Calculated properties

Formula	Space group	System	Theory	Remark	Result	observed
YBrF2	R-3m	-	r²SCAN+rVV10	-	magnetization M 0.00 μ_B/atom	-
ScMo2B6	R-3m	-	r²SCAN	-	magnetization M 0.00 μ_B/atom	-
W2Si	I4/mcm	-	GGA-PBEsol	-	logarithmically averaged phonon energy ħω_log 16.3 meV; clean-limit London penetration depth 45 nm; intrinsic coherence length ξ_0 231 nm; spread of SC gap Δ(k) over the FS 36 %; λ⟨ω²⟩ 240 meV²	-
VO2(OH) (metavanadic acid)	Cc	-	r²SCAN+rVV10	-	magnetization M 0.00 μ_B/atom	-
Na2Ba2Po2O	I4/mmm	-	r²SCAN	-	formation energy per atom -1.75 eV atom⁻¹	-
Ba2ZnO2Br2	C2/m	-	DD-r²SCANH with spin-orbit coupling	-	theoretical energy band gap 6.56 eV	-
Cs2AgBi	Cmcm	-	G0W0 from r²SCAN (with r²SCAN's spin-orbit coupling added)	-	theoretical spin-orbit-corrected G0W0 minimum direct gap 1.76 eV; theoretical ΔE_g (direct minus fundamental, SOC-corrected G0W0) 0.19 eV	-
monoclinic chromium(II) sulfide	-	-	r²SCAN	-	m_e* 0.44 m_0	-
ZnAl2GeN4	Pmn21	-	r²SCAN+rVV10	-	ρ 4.76 g/cm^3; energy relative to competing phases -3 meV per atom; cohesive energy 5.09 eV atom⁻¹	-
Al2BP3O12	P1	-	r²SCAN	-	volume 13.2 Å3/atom	-
LiRh6SiP3	P-6m2	-	GGA-PBEsol	-	logarithmically averaged phonon energy ħω_log 18.6 meV; clean-limit London penetration depth 83 nm; intrinsic coherence length ξ_0 551 nm; λ⟨ω²⟩ 248 meV²	-
CsU2Se6	Immm	-	r²SCAN+rVV10	the magnetic order is undecided	largest local moment 2.01 μB; magnetic polarization J 0.18 T; absolute value of the spin polarization at E_F 37 %; E(lowest non-FM order) − E(FM) 0.0 meV per magnetic atom	-
Cs3LiAg2Te3	P3m1	-	a fit to the RPA's screening (on r²SCAN's bands)	-	range-separation parameter μ 1.10 Å⁻¹	-
LiVP	P4/nmm	-	GGA-PBEsol	-	magnetization M 0.00 μ_B/atom	-
CsGaSe2	C2/c	-	r²SCAN	-	magnetization M 0.00 μ_B/atom	-
δ′-LiAl3	Pm-3m	-	isotropic Eliashberg theory in r²SCAN	-	r2SCAN superconducting transition temperature from isotropic Eliashberg theory 0.3 K	-
PtSnSe	Pca21	temperature: 300	Boltzmann equation in PET-MAD, on a structure that the potential relaxed and DFT didn't	-	mean lattice thermal conductivity κ_L at 300 K (BTE, machine learning potential) 11.75 W/m-K; BTE-calculated κ_latt in the direction of easiest heat flow at 300 K (ML interatomic potential) 12.35 W/m-K; min. principal κ_L (300 K, BTE, MLIP) 10.57 W/m-K; ratio of maximum to minimum directional lattice thermal conductivity at 300 K from the Boltzmann transport equation with a machine learning interatomic potential 1.17; average isotopically pure lattice thermal conductivity at 300 K (BTE, machine-learning potential) 11.99 W/m-K; average phonon linewidth as a percentage of frequency at 300 K from a BTE calculation with a machine learning potential (MLP) 0.4 %	-
Rb2AgBi	Cmcm	-	r²SCAN+rVV10	-	volume 38.4 Å3/atom	-
PbNbS2	P63/mmc	-	r²SCAN, for the best-conducting or the mean polarisation	-	lowest plasmon resonance energy (max-conductivity or avg. polarization) 18.74 eV	-
1T-LiTiS2	P-3m1	-	r²SCAN+rVV10	-	volume 15.9 Å3/atom	volume 16.03 Å³/atom (diffraction)
LaRh2Ge7	P4mm	-	r²SCAN	-	volume 20.4 Å3/atom	-
NiAs-type CoSb	P63/mmc	-	GGA-PBEsol	-	ρ 9.25 g/cm^3; DOS at the Fermi level 0.62 per eV per atom	density 8.8 g/cm³ (hexagonal, 298 K)
TiO(SO4) (titanyl sulfate)	Pnma	-	HSE	-	theoretical minimum direct band gap 4.96 eV	-
Mn3ZnN antiperovskite	-	-	r²SCAN	-	current spin polarization (I_maj − I_min)/(I_maj + I_min) 0.0 %; minimum plasma frequency over all directions 1.92 eV; plasma frequency maximized over polarization directions 1.92 eV; ρ × λ 30.4 10⁻¹⁶ Ω m²; ρ × λ (best axis) 30.4 10⁻¹⁶ Ω m²; resistivity × electron MFP, worst axis 30.4 10⁻¹⁶ Ω m²	-
Na2Tl2P2S6	C2/m	-	r²SCAN+rVV10	-	magnetization M 0.00 μ_B/atom	-
LiAlS2	Pna21	-	time-dependent r²SCAN	-	main EELS peak energy (TDDFT) 18.0 eV	-
CaThBe2Si2	P-3m1	-	r²SCAN	-	formation energy per atom -0.54 eV atom⁻¹	-
SrGa2Ge2O8	P21/c	-	r²SCAN	-	ρ 4.33 g/cm^3; energy relative to competing phases -13 meV per atom; cohesive energy 5.13 eV atom⁻¹	-
La2Ga2I	P63/mmc	-	r²SCAN+rVV10	-	magnetization M 0.00 μ_B/atom	-
Sc3Ru2Ag3	P4/mmm	-	r²SCAN	-	ρ 7.88 g/cm^3; energy relative to competing phases -1 meV per atom; cohesive energy 4.59 eV atom⁻¹; DOS at the Fermi level 0.34 per eV per atom	-
PdPt2H2	P-3m1	-	r²SCAN	-	ρ 15.43 g/cm^3; cohesive energy 3.98 eV atom⁻¹; DOS at the Fermi level 0.342 per eV per atom	-
BaAl2H2	P-3m1	-	GGA-PBEsol	-	phonon-limited electrical resistivity at 300 K in the lowest-resistivity direction 24.39 μΩ cm; resistivity anisotropy ρ_max/ρ_min 1.32; ρ_ph(77 K) from Ziman's resistivity formula 3.44 μΩ cm; phonon-limited TCR at 300 K 0.40 % per K; Drude transport lifetime τ_tr at T = 300 K 65.1 fs; ħω_p (PBEsol) 1.68 eV	-